DFT results

Calculations on GeBiSbSe₄ (R3m, No. 160) with DFT (LDA) yield a volume of 24.9 Å³ per atom.
With DFT (LDA), we obtain for TaMoS₃Se (P3m1, No. 156) ([11̄00] axis strained uniaxially by +2%) a volume of 18.4 Å³ per atom.
With DFT (LDA), we obtain for B1-MoN a volume of 9.8 Å³ per atom. When MoN (P63mc) is measured, the volume is 10.01 Å³/atom (diffraction).
With PW91, we obtain for L10-ordered MnGa a volume of 13.5 Å³ per atom.
Calculations on the rubidium potassium magnesium fluoride RbKMg₂F₆ (Fm3̄m, No. 225) with DFT-PBE yield a volume of 13.7 Å³ per atom.
Calculations on Cd3SeTe2 (Cm) (+0.5% uniaxial strain along [001]) with DFT-PBEsol yield a volume of 32.1 Å³ per atom.
With DFT-r2SCAN, we obtain for CoGeO₃ (C2/c, No. 15) (ferromagnetic) a volume of 11.0 Å³ per atom. When CoGeO3 (C2/c) is measured, the volume is 11.11 Å³/atom (diffraction).
With DFT-PBE, we obtain for ordered NbGe₀.₅Sn₀.₅ (P3m1, No. 156) a volume of 20.8 Å³ per atom.
Calculations on the sodium lithium niobium oxide NaLiNb₂O₆ (R3, No. 146) ((0001)-plane biaxial strain: +1.6%) with PET-OMAD-S+D3(BJ) (machine-learned potential) yield a volume of 11.8 Å³ per atom.
With MACE-MPA-0 (machine-learned potential), we obtain for SrPbTi2O6 (Fm-3m) (-1% biaxial strain in the (001) plane) a volume of 12.3 Å³ per atom.
Calculations on the Fe-Co-Pd compound Fe₂CoPd (P4/mmm, No. 123) ((001)-plane biaxial strain: -3.6%) with EAM (force field) yield a volume of 12.3 Å³ per atom.
Calculations on the vanadium niobium oxide VNbO₄ (Cmmm, No. 65) ((100)-plane biaxial strain: +2%) with DFT-PBE yield a volume of 11.5 Å³ per atom.